Simulation summary

Formula  Space group  Case  Theory  Remark  Result  experiment
ordered Ga0.5Al1.5O3  R3, no. 146  Pb-for-Al substitution (Pb_Al) (site 2 of 3), site fraction 1/12  LDA  -  net magnetic moment of the simulation cell (spin only) 0.926 μ_B; maximum local spin moment 0.246 μ_B  -
Br6OsRb2  Fm-3m, no. 225  (111)-oriented surface, 11.9 Å thick film  r²SCAN  doubtful: it includes the strain energy of another functional's geometry  surface energy γ 0.1 J m-2  -
Na2SSe2  Cmc21, no. 36  -  r²SCAN  -  ΔH_f -0.8 eV/atom  -
AlN  Fm-3m, no. 225  C-for-N substitution (C_N), site fraction 1/27  LDA  doubtful: the moment doesn't fit the electron count, so bands are partly filled on this k-mesh  net magnetic moment of the simulation cell (spin only) 0.778 μ_B; maximum local spin moment 0.150 μ_B  -
beta-N2SZr2  -  (11-20)-oriented surface, 5.4 Å thick film  r²SCAN  -  VBM depth below vacuum 6.4 eV  -
InNi2Sb  Pmn21, no. 31  (010)-oriented surface, 18.3 Å thick film  PBEsol  -  work function 4.1 eV  -
ScAg  -  (110) film, about 12 Å thick  PBE  -  work function 3.6 eV  -
rocksalt HfN  -  -  r²SCAN  -  mean atomic volume 11 A^3/atom  volume 11.53 Å³/atom (diffraction)